Computed values

With DFT (PBEsol), we obtain for the (010) surface of PdNiGe2 [Pmc21] (6.0 Å film) a computed electronic band gap of 0.00 eV.
Calculations on a Ge-for-Al substitution (site 1 of 3) in Al$_{3}$B$_{5}$N$_{8}$ [Cm] (site fraction 1/6) with r2SCAN meta-GGA yield a unit-cell parameter a of 18.46 Å, a b-axis length of 2.754 Å, a unit cell dimension c of 4.797 Å, an average of the 4 shortest interatomic distances from the doping site of 1.884 Å and a change in average atomic volume of 0.615 %.
With DFT (PBE), we obtain for β-Mn$_{2}$O$_{7}$V$_{2}$ [C2/m] a largest single-site spin moment (m$_{max}$) of 4.231 μ_B. Measurements on Mn2O7V2 (alpha, triclinic, P-1) find an ordered moment of 5.19 μB (single crystal, for Mn, 4 K, single-crystal neutron diffraction refinement).
With r2SCAN meta-GGA, we obtain for an Au(001) slab (film thickness 8.3 Å) a computed electronic band gap of 0.00 eV. Experiment gives bulk Au (Fm-3m) a band gap of 0 eV (a metal, no gap).
With DFT (PBE), we obtain for HfN$_{6}$Nb$_{5}$ [C2/m] a formation energy per atom of -1.11 eV/atom.
Calculations on a ClCr$_{2}$N(11$\bar{2}$0) slab [P3m1] (film thickness 4.7 Å) with DFT (PBE) (remark: doubtful) yield an ionization potential of 4.54 eV.
With LDA (VWN), we obtain for a sheet of rucklidgeite (PbBi2Te4) [R-3m] (2 layers) a computed electronic band gap of 0.55 eV. In the lab, PbBi2Te4 (R-3m) shows a band gap of 0.23 eV (an indirect gap, at 17 K, by angle-resolved photoemission, on a single crystal).
Calculations on a sheet of SnO [Pmn21] (4 layers) with PBE+D3(BJ) yield an average nearest-neighbor distance of 2.157 Å, a thickness between the outermost atoms of 19.96 Å and a mean interlayer spacing ⟨d⟩ of 5.754 Å.
Calculations on a (010) thin film of CaF$_{2}$ (approx. thickness 7 Å, Cl instead of the outermost F) with DFT (PBE) yield an ionization potential of 8.03 eV.
With DFT (PBEsol), we obtain for an alpha-PbO2-type O$_{2}$Sn(100) slab [Pbcn] (film thickness 7.2 Å) an ionization potential of 7.77 eV. Experiment gives O2Sn (P42/mnm) an ionisation energy of 7.9 eV (valence band maximum relative to vacuum).
Calculations on InP with PW91 yield a computed electronic band gap of 0.62 eV. As measured, InP (F-43m) has a band gap of 1.3 eV (p-type).
Calculations on a GeO$_{4}$Si(001) slab [P2$_{1}$] (film thickness 14.1 Å) with HSE06@PBE yield a computed electronic band gap of 4.80 eV.
With PW91, we obtain for a Ba$_{2}$HfO$_{4}$(001) slab [I4/mmm] (film thickness 20.4 Å) (remark: doubtful: it includes the strain energy of another functional's geometry) a γ$_{surf}$ of 0.48 J m⁻².
Calculations on a neutral Se vacancy (next to 3 V) in VNbSe4 [P-6m2] (24-atom cell, from the pure elements) with MACE-MPA-0 (machine-learned potential) (remark: doubtful: it includes the strain energy of another functional's geometry) yield a formation energy of 1.57 eV.
Calculations on a N$_{2}$NbTi(11$\bar{2}$0) slab [P3m1] (film thickness 6.4 Å) with DFT (PBE) yield an average nearest-neighbor distance of 1.938 Å, a height difference between the highest and lowest nuclei in the film of 4.864 Å and a minimum nearest-neighbour distance of 1.889 Å.
With r2SCAN meta-GGA, we obtain for a BaBiLi(11$\bar{2}$0) slab [P$\bar{6}$m2] (film thickness 4.9 Å) (remark: doubtful: it includes the strain energy of another functional's geometry) a γ$_{surf}$ of 0.56 J m⁻².
With DFT (PBEsol), we obtain for S$_{3}$Se$_{3}$Sn$_{4}$Te$_{2}$ [Pm] an electronic density of states near the Fermi level (within about 0.4 eV) of 0.197 states/eV per atom.
Calculations on a nanosheet of ClZr [R$\bar{3}$m] (layer count 3) with PBE+D3(BJ) yield an average nearest-neighbor distance of 2.627 Å, a thickness between the outermost atoms of 23.59 Å and a mean interlayer spacing ⟨d⟩ of 8.862 Å.
With DFT (PBEsol), we obtain for an In-for-Cd substitution in Al$_{2}$CdSe$_{4}$ [I4$_{1}$/amd] (site fraction 1/4) (remark: doubtful) a M$_{tot}$ per cell of 0.002 μ_B and a largest single-site spin moment (m$_{max}$) of 0.000 μ_B.
Calculations on an AgGeZr(001) slab [I4/mmm] (film thickness 7.2 Å) with DFT (PBE) yield an electronic density of states near the Fermi level (within about 0.2 eV) of 0.370 states/eV per atom.
With r²SCAN+rVV10, we obtain for a neutral C vacancy in lonsdaleite (C) [P63/mmc] (72-atom cell, from the pure elements) (remark: doubtful: it includes the strain energy of another functional's geometry) a formation energy of 6.43 eV. Experiment gives C (graphite, P63/mmc) a vacancy formation energy of 7 eV (experimental estimate).
With DFT (PBEsol), we obtain for VSnO4 [Cmmm] an electronic density of states near the Fermi level (within about 0.4 eV) of 0.346 states/eV per atom, a spin polarisation near the Fermi level of 97.79 % and a largest single-site spin moment (m$_{max}$) of 1.000 μ_B.
With PET-OMAD-S (machine-learned potential), we obtain for a HfZr(10$\bar{1}$0) slab [R$\bar{3}$m] (film thickness 4.5 Å) a γ$_{surf}$ of 1.60 J m⁻².
Calculations on a BaNaP(10$\bar{1}$0) slab [P$\bar{6}$2m] (film thickness 20.4 Å) with HSE06@PBE yield a conduction band minimum below the vacuum level of 1.59 eV.
Calculations on an AsBaFZn(100) slab [P4/nmm] (film thickness 8.4 Å) with r²SCAN+rVV10 yield an ionization potential of 3.76 eV.
With DFT (PBEsol), we obtain for a neutral vacancy on the Sn sublattice (site 2 of 2) in Ge$_{2}$Sn [P3m1] (24-atom simulation cell, Ge-rich chemical potentials) a formation energy of 1.91 eV.
With HSE06 hybrid DFT, we obtain for YScAlN3 [P3m1] a computed smallest direct gap of 2.583 eV.
With PET-MAD-S 1.6 (machine-learned potential), we obtain for a neutral vacancy on the Zr sublattice (site 2 of 3) in CN$_{5}$Zr$_{6}$ [P$\bar{3}$m1] (36-atom cell, μ$_{i}$ = μ$_{i}$(pure element)) a formation energy of 3.14 eV.
Calculations on O$_{8}$PbSn$_{2}$Zr [Cmm2] with DFT (PBEsol) yield a mean interatomic distance between zirconium and its 6 nearest neighbouring atoms of 2.097 Å.
With DFT-LDA, we obtain for an orthorhombic PtSi(010) slab (film thickness 7.2 Å) an electron work function of 5.12 eV. Experiment gives PtSi (Pnma) a work function of 5.4 eV (approximate mid-value of reported values).
Calculations on a CdMg$_{2}$O$_{4}$Zn(11$\bar{2}$0) slab [P3m1] (film thickness 5.0 Å) with HSE06 hybrid DFT yield an ionization potential of 6.62 eV.
Calculations on a neutral vacancy on the Al sublattice in Al$_{2}$B$_{6}$Ru [R$\bar{3}$m] (36-atom cell, μ$_{i}$ = μ$_{i}$(pure element)) with MACE-MPA-0 (machine-learned potential) yield a formation energy of -0.22 eV.